Simulation summary

According to DFT-PBEsol, NaCl-type CaTe (-1% [001] uniaxial strain) has a volume of 31.0 Å³ per atom. Measurements on unstrained CaTe (Fm-3m) find a volume of 31.93 Å³/atom (diffraction).